RuCoCaGe2 (I-4m2, No. 119), +1.6% uniaxial strain along [001] / DFT-r2SCAN / mean atomic volume: 17.2 Å^3/atom
Pb4AuPt3Sr2 (P-4m2, No. 115) / SevenNet-l3i5 (machine-learned potential) / mean atomic volume: 26.6 Å^3/atom
Mo4Ti3Nb2 (P-3m1, No. 164) / vdW-DF-cx / mean atomic volume: 16.0 Å^3/atom
NbTaC2 (C2/m, No. 12), R-3m order / PET-OMAD-S (machine-learned potential) / mean atomic volume: 11.0 Å^3/atom
SnTi3Se3Te5 (P3m1, No. 156) / r²SCAN+rVV10 / mean atomic volume: 27.0 Å^3/atom
MgHgZn3Se5 (Imm2) / PET-MAD-S 1.6 (machine-learned potential) / mean atomic volume: 24.7 Å^3/atom
TaAs2 (C2/m, No. 12), -1.5% uniaxial strain along [010] / DFT-PBEsol / mean atomic volume: 17.5 Å^3/atom
Ni2Co4WMo (Cmmm, No. 65) / DFT-PBEsol / mean atomic volume: 11.3 Å^3/atom
Zn7Cu (Fmmm) / DFT-r2SCAN / mean atomic volume: 13.8 Å^3/atom
MnAu4Te4 (I-42m, No. 121) / SevenNet-0 (machine-learned potential) (remark: doubtful: it relaxed to a cell whose proportions differ from the given one's by over 8%) / mean atomic volume: 27.8 Å^3/atom
Ni5Ir (C2/m, No. 12), +0.8% uniaxial strain along [001] / PET-OMat-S (machine-learned potential) / mean atomic volume: 11.5 Å^3/atom
In3AlSe4 (P1, No. 1), P1 order with 50% unlike pairs / rev-vdW-DF2 / mean atomic volume: 28.6 Å^3/atom
Ba2BiBr (R-3m) / DFT-r2SCAN / mean atomic volume: 43.6 Å^3/atom
HfLiNO (Pmmn, No. 59) / DFT-r2SCAN / mean atomic volume: 10.6 Å^3/atom
AlNbCN (C2/m) / DFT-r2SCAN / mean atomic volume: 10.1 Å^3/atom
AgRb2F5 (P4/mmm, No. 123), -1.5% uniaxial strain along [100] / DFT-r2SCAN / mean atomic volume: 19.3 Å^3/atom
GaPt (Pm-3m, No. 221) / mBEEF / mean atomic volume: 14.5 Å^3/atom
Ce2NOCl (P2/m) / PET-OMat-S (machine-learned potential) / mean atomic volume: 19.8 Å^3/atom
C6H5NO3 (P21/m, No. 11) / r²SCAN+D3(BJ) / mean atomic volume: 9.6 Å^3/atom [experiment: volume 9.91 Å³/atom (125 K, diffraction)]
TiNbSn2As2 (P4mm), +1.5% biaxial strain in the (001) plane / PET-MAD-S 1.6 (machine-learned potential) / mean atomic volume: 20.4 Å^3/atom
Ga4CoSc5 (P4/mmm, No. 123) / DFT-PBEsol / mean atomic volume: 17.4 Å^3/atom
Zn2Pd5Mg (I4/mmm, No. 139) / PET-MAD-S 1.6 (machine-learned potential) / mean atomic volume: 14.6 Å^3/atom
Ag3NbO4 (I-42m) / DFT-r2SCAN / mean atomic volume: 16.3 Å^3/atom
La2O3 (Pnma, No. 62) / PET-MAD-S 1.6 (machine-learned potential) / mean atomic volume: 15.6 Å^3/atom [experiment: La2O3 (Ia-3): volume 18.62 Å³/atom (diffraction)]